Ti2Ni2AlBi (#122) by DFT (PBEsol) -> theoretical minimum direct band gap 0.515 eV
(1 0 0) calcium fluorotitanate surface (#12), 12.3 Å film by HISS -> theoretical minimum direct band gap 7.874 eV
(1 1 0) La2YCu3O6 surface (#12), 7.2 Å film by HSE06 hybrid DFT -> theoretical minimum direct band gap 3.676 eV
BaCaZnP2 (Cmc21) by HSE06 hybrid DFT -> theoretical minimum direct band gap 1.400 eV
germanium(II) oxide (#31), 2D sheet, 4 layers by DFT-LDA -> theoretical minimum direct band gap 1.754 eV
(1 1 0) Cs2GeBr6 surface (#225), 11.3 Å film by HSE06 hybrid DFT -> theoretical minimum direct band gap 2.248 eV
K2Li2SnTe4, thin (110)-oriented layer, about 9 Å thick (on the ordered crystal's own axes), with Se for the outermost Te by HSE06 hybrid DFT -> theoretical minimum direct band gap 2.328 eV
ordered Sn0.5Ge0.5Se (#11), 2D sheet, 1 layer by vdW-DF-C09 -> theoretical minimum direct band gap 1.420 eV
(11-20) ZnInAsSe surface (#160), 12.5 Å film by HISS -> theoretical minimum direct band gap 2.047 eV
(1 0 1) Ba3Lu2O6 surface (#139), 4.2 Å film by EV93 -> theoretical minimum direct band gap 2.043 eV
chlorargyrite (silver(I) chloride) by DFT (PBEsol) -> theoretical minimum direct band gap 3.059 eV; vs lab value: smallest direct gap = 5.1 eV (roughly, at an unstated temperature, from the absorption edge)
rhombohedral arsenic, 2D sheet, 2 layers by r2SCAN+D4 -> theoretical minimum direct band gap 1.891 eV; vs lab value: bulk As (orthorhombic, Cmce): band gap = 0.3 eV (approximate, electrical gap, conductivity vs temperature)
lakargiite (calcium zirconium oxide), (0 0 1) face, 11.1 Å film by vdW-DF2 -> theoretical minimum direct band gap 3.907 eV
(1 1 0) copper germanium selenide surface (#36), 11.7 Å film by HISS -> theoretical minimum direct band gap 1.849 eV; vs lab value: bulk Cu2GeSe3 (Imm2): band gap = 0.78 eV
TeSe2 (#166), 2D sheet, 3 layers by HSE06+D3 -> theoretical minimum direct band gap 0.942 eV
(1 0 0) KAg2PSe4 surface (#121), 10.3 Å film by HSE06 hybrid DFT -> theoretical minimum direct band gap 1.961 eV
(11-20) SrZnOTe surface (#186), 8.3 Å film by HSE06 hybrid DFT -> theoretical minimum direct band gap 3.342 eV
(1 0 1) alpha-tellurium(IV) oxide surface (#92), 12.2 Å film by HISS -> theoretical minimum direct band gap 4.320 eV; vs lab value: bulk TeO2 (alpha-TeO2 (paratellurite), P41212): smallest direct gap = 3.79 eV (powder, diffuse reflectance spectroscopy)
SrAl2Ge2O8 (#147) by DFT (PBEsol) -> theoretical minimum direct band gap 3.903 eV
(11-20) ordered Cs1.5Rb0.5NaAs surface (#156), 13.5 Å film by HSE06 hybrid DFT -> theoretical minimum direct band gap 0.470 eV
MoReS4 (Pm) by rev-vdW-DF2 -> theoretical minimum direct band gap 0.576 eV
BaSeS (#63), 2D sheet, 1 layer by HSEsol -> theoretical minimum direct band gap 2.359 eV
AlSiO3, (10-10) film, about 8 Å thick (on the ordered crystal's own axes), with Te for the outermost O by N12-SX -> theoretical minimum direct band gap 1.746 eV
Ga2S2Te (#9) by HSE06 hybrid DFT -> theoretical minimum direct band gap 2.676 eV
(1 1 0) AcOH surface (#216), 6.2 Å film by HSE06 hybrid DFT -> theoretical minimum direct band gap 4.146 eV
(1 0 0) Ba2ZnBi2 surface (#36), 9.7 Å film by DFT (PBEsol) -> theoretical minimum direct band gap 0.456 eV
ordered ReS0.5Se1.5 (#2), 2D sheet, 1 layer by optB88-vdW -> theoretical minimum direct band gap 1.364 eV
scheelite LuNbO4 (I41/a), (001) surface, 10.7 Å film by DFT (PBEsol) -> theoretical minimum direct band gap 3.608 eV
(0 1 0) ordered ZnS0.6Se0.4 surface (#44), 9.7 Å film by HLE16 -> theoretical minimum direct band gap 3.266 eV
In2B2As3Sb (Cm), (010) surface, 7.4 Å film by HSE06 hybrid DFT -> theoretical minimum direct band gap 1.264 eV
(1 0 0) silver zinc phosphate surface (#82), 5.1 Å film by HSEsol -> theoretical minimum direct band gap 3.979 eV
LiScSi2O6 pyroxene (#15) by HISS -> theoretical minimum direct band gap 8.289 eV